Computed values

We ran GW (G0W0 from LDA) on cubic MgTe in Fm-3m, No. 225 and found that its theoretical band gap is 1.2 eV. When MgTe (F-43m) is measured, the band gap is 3.5 eV (quoted in the Experimental column of Table 1).

We ran PET-MAD-S 1.6 (machine-learned potential) on TaSi4C5 in Imm2 and found that its mean atomic volume is 11 Å3/atom.

We ran SevenNet-l3i5+D3(BJ) (machine-learned potential) on trigonal WMoS2Se2 in P3m1, No. 156 (-2.4% biaxial strain parallel to (0001)) (remark: without LO-TO splitting) and found that its top zone-centre optical mode is 430 cm-1.

When orthorhombic ZrTi3O8 in C222, No. 21 (ε = +1.5% along [010], all other strain components zero) is calculated with r2SCAN+rVV10, the theoretical E_g (direct) is 2.682 eV.

When tetragonal SrAl2PbO6 in P4/mmm, No. 123 is calculated with LDA, the mean density of states in a window of roughly ±0.2 eV centred on E_F is 0.567 states/eV per atom.

We ran GGA-PBE on cubic K2AgAlCl6 in Fm-3m, No. 225 (+0.8% biaxial strain parallel to (001)) and found that its mean atomic volume is 26 Å3/atom.

We ran PET-OMat-S (machine-learned potential) on tetragonal Lu2Pd2Si in P4/mbm, No. 127 and found that its mean atomic volume is 20 Å3/atom.

When tetragonal Hf2CN in P4/mmm, No. 123 (-2.4% biaxial strain parallel to (001)) is calculated with GGA-PBEsol, the lowest optical phonon frequency at Γ (imaginary shown as negative) is 163.0 cm-1.

We ran r²SCAN on tetragonal PtCoB2 in I-4m2, No. 119 (in the FeCoB2 lattice) and found that its mean density of states in a window of roughly ±0.2 eV centred on E_F is 0.247 states/eV per atom.

When tetragonal WAl3 in I4/mmm, No. 139 is calculated with SevenNet-0 (machine-learned potential), the mean atomic volume is 15 Å3/atom.

We ran GLLB-SC on monoclinic Ga6AlInP8 in Pm, No. 6 and found that its electron effective mass is 0.17 mₑ.

When monoclinic Ga3AlAsP2Sb in Pm, No. 6 is calculated with GFN1-xTB (tight binding), the energy per atom referenced to the Pmm2 atomic arrangement is 1.045 meV/atom.

When cubic ZrCu in Pm-3m, No. 221 is calculated with GGA-PBEsol, the compression modulus is 129 GPa. In the lab, ZrCu (amorphous) shows a bulk modulus of 101.2 GPa (metallic glass).

When monoclinic SiGe3O8 in C2, No. 5 (-1% [010] uniaxial strain) is calculated with PET-OMAD-S (machine-learned potential), the strain-induced change in total energy is 0.183 meV/atom and the σ (uniaxial, tension positive) is -0.381 GPa.

We ran r²SCAN on trigonal TaW2MoSe8 in P3m1, No. 156 and found that its mean density of states in a window of roughly ±0.4 eV centred on E_F is 0.187 states/eV per atom.

We ran GGA-PBEsol on monoclinic YGa5N6 in P2/m, No. 10 and found that its formation energy from the elements is -0.4 eV/atom.